Calculated properties

Al4AsPSb2 (P-42m) was studied in r2SCAN+D3(BJ), where its volume per atom equals 25.0 A^3/atom. Within PBEsol, epsilon-Ag3Sn (Pmmn) is found to have a volume per atom of 18.2 A^3/atom. In experiments on it, the volume is 18.49 Å³/atom (diffraction). Within PBEsol, Al2InGaTe4 (I222) is found to have a volume per atom of 27.4 A^3/atom. Ni6Cu2AgIn3 (P-6m2) was studied in r2SCAN, where its volume per atom equals 15.5 A^3/atom. Ga6AlInO12 (P1) was studied in PBEsol, where its volume per atom equals 10.8 A^3/atom. Within rev-vdW-DF2, 2H-WTe2 is found to have a volume per atom of 25.7 A^3/atom. ordered GaAs0.5Sb0.5 (Pmc21) was studied in PW91, where its volume per atom equals 26.8 A^3/atom. Within Stillinger-Weber (force field), CdHg2ZnS4 (Cm) is found to have a volume per atom of 23.6 A^3/atom. ZnSiO3 (C2/m) was studied in PBEsol, where its volume per atom equals 9.5 A^3/atom. When ZnSiO3 (C2/c) is measured, the volume is 11.05 Å³/atom (diffraction). Within PBEsol, CoPtCu5 (Cm) is found to have a volume per atom of 11.9 A^3/atom. TiRe2 (P63/mmc) was studied in PBEsol, where its volume per atom equals 15.9 A^3/atom. wurtzite MgTe was studied in PBE, where its volume per atom equals 34.5 A^3/atom. Experiment gives MgTe (P63mc) a volume of 33.00 Å³/atom (diffraction). Within PBEsol, InGa3N3As (Cm) is found to have a volume per atom of 16.5 A^3/atom. La2NiS4 (I4/mmm) was studied in MACE-MPA-0 (machine-learned potential), where its volume per atom equals 22.7 A^3/atom. Within PET-OMat-S (machine-learned potential), Si (C2/m) is found to have a volume per atom of 21.2 A^3/atom. As measured, Si (Fd-3m) has a volume of 20.02 Å³/atom (300 K, diffraction). MoSi (P213) was studied in SevenNet-0 (machine-learned potential), where its volume per atom equals 14.6 A^3/atom. zinc-blende GaAs (F-43m) was studied in PBE, where its volume per atom equals 23.7 A^3/atom. In experiments on it, the volume is 22.59 Å³/atom (diffraction). Cs6InAs3 (P21/m) was studied in PBE, where its volume per atom equals 42.8 A^3/atom. When it is measured, the volume is 39.83 Å³/atom (diffraction). Within PET-OMat-S (machine-learned potential), AlCu (P4/mmm) is found to have a volume per atom of 13.3 A^3/atom. Experimentally, AlCu (C2/m) has a volume of 14.03 Å³/atom (diffraction). Within PBE+D3, As2Se3 (R-3m) is found to have a volume per atom of 23.3 A^3/atom. Measurements on As2Se3 (P21/c) find a volume of 25.62 Å³/atom (diffraction). Within SevenNet-0 (machine-learned potential), NaTaO3 (R3c) is found to have a volume per atom of 12.2 A^3/atom. Experimentally, NaTaO3 (Pnma) has a volume of 12.54 Å³/atom (diffraction). HfPtSi2 (Pmn21) was studied in PET-OMat-S (machine-learned potential), where its volume per atom equals 15.7 A^3/atom. GeSn3Si2N8 (Pm) was studied in PET-OMat-S (machine-learned potential), where its volume per atom equals 14.1 A^3/atom. Within SevenNet-0 (machine-learned potential), BaCr2As2 (I4/mmm) (remark: not the ground state) is found to have a volume per atom of 22.1 A^3/atom. NbSeSBr2 (C2/m) was studied in r2SCAN+D3(BJ), where its volume per atom equals 24.7 A^3/atom. Within PET-OMAD-S (machine-learned potential), ZnSiN2 (P3m1) is found to have a volume per atom of 10.5 A^3/atom. RuNiAgAl2 (I4mm) was studied in PET-OMat-S (machine-learned potential), where its volume per atom equals 13.9 A^3/atom. Within r2SCAN, HfSnSiGeO8 (I-4) is found to have a volume per atom of 10.0 A^3/atom. Au was studied in r2SCAN, where its volume per atom equals 17.6 A^3/atom. Experimentally, Au (Fm-3m) has a volume of 16.88 Å³/atom (293 K, diffraction). AlIn2GaAs4 (P-42m) was studied in PBE+D3, where its volume per atom equals 25.9 A^3/atom. Within LDA, CsTlI3 (Pm-3m) is found to have a volume per atom of 44.3 A^3/atom. NbWO4 (Cmmm) was studied in PBE, where its volume per atom equals 11.7 A^3/atom.